[r2SCAN+rVV10] ScBN2 (space group Aem2): mean density of states in a window of roughly ±0.2 eV centred on E_F = 0.030 states/eV per atom
[PBE] Sc3In2N5 (space group C2/m): static dielectric constant ε_0 = 51.6
[LDA+U] cubic CsMnF3 (space group Pm-3m): total magnetic moment per atom = 0.00 Bohr magnetons per atom
[revPBE] LiCoPO4 (space group R-3) (remark: doubtful: it includes the strain energy of another functional's geometry): ΔE relative to Pnma = -10.24 meV/atom
[GFN1-xTB (tight binding)] hexagonal-diamond Ge (space group P63/mmc), +1.5% biaxial strain in the (0001) plane: cell volume per atom = 24.9 A^3/atom; vs measured: unstrained Ge (Fd-3m): volume = 22.63 Å³/atom (298 K, diffraction)
[PBE] Li3Co2SbO6 (space group C2/m): total magnetic moment per atom = 0.50 Bohr magnetons per atom
[PET-OMat-S+D3(BJ) (machine-learned potential)] Ga4Se3S (space group P3m1), +2% strain along the [1-100] axis, no transverse cell relaxation: E_strain = 2.750 meV/atom, σ (uniaxial, tension positive) = 1.821 GPa
[PBE0@PBE] K2ZnZrO4 (space group F-43m): calculated minimum direct band gap = 4.312 eV
[PBEsol] Sr2OF2 (space group Cmmm): lowest zone-center optical phonon frequency (negative if imaginary) = -64.54 cm-1
[PBE] Co2Pt2PdNi (space group C2/m), +1% biaxial strain in (001), no Poisson relaxation: mean nearest-neighbor separation = 2.641 Å, shortest Pt nearest-neighbour distance = 2.636 Å, d_max from Pt to its first coordination shell = 2.716 Å
[PET-MAD-S 1.6 (machine-learned potential)] Pb3Si5 (space group Amm2): cell volume per atom = 27.0 A^3/atom
[PET-OMat-S (machine-learned potential)] ScGeSbTe4 (space group Cmme): cell volume per atom = 30.8 A^3/atom
[r²SCAN] GeSi3C3Sn (space group Cm), +2.25% biaxial strain in the (001) plane, other dimensions held: mean density of states in a window of roughly ±0.2 eV centred on E_F = 0.041 states/eV per atom, average in-plane normal stress (+ tensile, − compressive) = 7.395 GPa
[PET-OMat-S+D3(BJ) (machine-learned potential)] TiCl4 (space group C2/c): E_f = -1.84 eV per atom
[PBEsol] beta-Si3N4, (0001) biaxial strain, ε = -1%: cell volume per atom = 10.3 A^3/atom; vs measured: unstrained Si3N4 (P63/m): volume = 10.39 Å³/atom (150 K, diffraction)
[r²SCAN] NbVN2 (space group Pmm2), (001) biaxial strain, ε = +1.5%: calculated bandgap = 0.00 eV
[LDA] ZrGeO4 (space group Cmmm), [100] axis strained uniaxially by +3%: cell volume per atom = 11.0 A^3/atom; vs measured: unstrained ZrGeO4 (I41/a): volume = 10.41 Å³/atom (diffraction)
[PBE] ScGa2AlN4 (space group P-42m): cell volume per atom = 12.2 A^3/atom
[PBEsol] Sb2S3, 2D form, uniaxially strained by +2.4% along a shortest lattice vector: calculated bandgap = 0.49 eV
[PET-OMat-S (machine-learned potential)] GaB3P4 (space group P-43m): E_f = -0.21 eV per atom
[r²SCAN] MgSb2O6 (space group Cmmm): electron effective mass = 0.28 m0
[BKS (force field)] SiO2 (space group P3221), 9 GPa: cell volume per atom = 10.9 A^3/atom; vs measured: SiO2 (P3221) at ambient pressure: volume = 13.03 Å³/atom (diffraction)
[PBEsol] Hf2ZrTaSi4 (space group Pmmm), 12 GPa: mean density of states in a window of roughly ±0.2 eV centred on E_F = 0.492 states/eV per atom
[LDA] Pt3Fe (space group P4/mmm), [100] axis strained uniaxially by +1.6%: calculated bandgap = 0.00 eV